Formula	Symmetry	Case	Method	Remark	Result	observed
ZrS2	-	neutral Zr vacancy in a sheet, under -0.75% of biaxial strain in its plane, 36-atom cell, S-rich	r²SCAN	doubtful: it includes the strain energy of another functional's geometry	formation energy 4.8 eV	-
orthorhombic Al2GaSb3	Imm2	(100) facet, 8.7 Å film	revPBE+D3	-	ionization energy 4.5 eV	-
rhombohedral BiAgPI	R3m	-	PBEsol+D3(BJ)	-	computed band gap 0.0 eV	-
tetragonal NaC	I4_1/acd	(110) facet, 11.8 Å film	GGA-PBEsol	-	mean distance to the nearest neighbour 1.899 Å; distance between the film's outermost nuclei 10.44 Å; shortest distance between two atoms 1.261 Å	-
monoclinic ordered SnS0.5Se1.5	P2_1/m	two-dimensional crystal, 2 layers	RPBE+D3	-	computed smallest direct gap 0.940 eV	-
monoclinic Al2Co	P2/m	(001) facet, 12.7 Å film	GGA-PBE	-	work function 4.4 eV	-
orthorhombic Ni2Co2Si7Ge	Fmm2	In-on-Si substitution (site 1 of 5), 1 in 14	GGA-PBE	-	density of states within about 0.4 eV of the Fermi level 0.269 states/eV per atom	-
SrCuO2	Cmcm	(001) surface, 4.0 Å film	DFT-LDA	-	electron affinity 4.0 eV	-
Mg5Zn3O8	P-1	Al substituting for Zn (site 2 of 2), 1 in 6	PBE+D3	-	computed widest gap near the Fermi level 2.307 eV; computed gap between filled and empty levels 0.000 eV	-
tetragonal Fe6PtMn	P4/mmm	neutral Fe antisite on the Mn site, 32-atom cell, from the pure elements	r²SCAN	doubtful: it includes the strain energy of another functional's geometry	formation energy -0.5 eV	-
orthorhombic ordered Zr0.5Ti0.5Si	Pmn2_1	(100) facet, 5.6 Å film	r²SCAN	-	density of states within about 0.2 eV of the Fermi level 0.456 states/eV per atom	-
HfNCl	Pmmn	-	PBE+D3(BJ)	doubtful	hole mass (harmonic mean over directions) 0.543 m_e	-
monoclinic SnNbS4	P2/m	two-dimensional crystal, 3 layers	r2SCAN+D3(BJ)-ATM	-	cleavage energy 0.3 J/m²	-
cubic LaN	Fm-3m	-	DFT-LDA	-	lattice constant a 5.217 Å; density 7.155 g/cm³; mean distance to the nearest neighbour 2.608 Å; mean distance from La to its 6 nearest neighbours 2.608 Å	a = 5.293 Å (rocksalt (NaCl)), density 6.73 g/cm³
rhombohedral Al2Ga3As4Sb	R3m	-	PET-MAD-S 1.6 (machine-learned potential)	-	elastic constant C44 33.78 GPa	-
tetragonal MnKAs	P4/nmm	neutral O interstitial defect, 24-atom cell, from the pure elements	GGA-PBEsol	-	formation energy -0.7 eV	-
Mg4SSeTe2	Pm	Br substituting for Se, 1 in 4	PBE+D3(BJ)	doubtful	net spin moment of the cell 0.051 μB; largest spin moment on one atom 0.020 μB	-
orthorhombic AlGaNP	Pmm2	neutral P vacancy, under -0.5% of biaxial strain in the (001) plane ({001} on the underlying tetragonal axes), 32-atom cell	DFT-LDA	doubtful	density of states within about 0.4 eV of the Fermi level 0.149 states/eV per atom	-
monoclinic ordered Hf0.5Zr0.5Br4	P2	-	PBE+D3(BJ)	-	volume 32 Å³ per atom	-
rhombohedral TiSiC2	R3m	(11-20) facet, 7.9 Å film	GGA-PBEsol	-	surface energy 2.1 J/m²	-
ScSe	-	(001)-cut slab, about 8 Å thick, with Mn for the outermost Sc	GGA-PBEsol	-	mean distance to the nearest neighbour 2.610 Å; height between the outermost atoms 5.528 Å; distance from a replaced site to the nearest atom of the rest of the film 2.515 Å	-
orthorhombic ordered WSe1.5Te0.5	Pmc2_1	two-dimensional crystal, 1 layer	HSE06@PBE	-	computed smallest direct gap 1.939 eV	-
zinc-blende InAs	F-43m	neutral In-on-As antisite, 32-atom cell	GGA-PBEsol	doubtful: the moment doesn't fit the electron count, so bands are partly filled on this k-mesh	net spin moment of the cell 0.962 μB; largest spin moment on one atom 0.242 μB	-
trigonal ordered GaAs0.5Sb0.5	P3m1	-	GGA-PBE	-	lattice constant a 4.222 Å; lattice constant c 6.961 Å; density 5.193 g/cm³; mean distance to the nearest neighbour 2.547 Å; shortest distance between two atoms 2.500 Å	-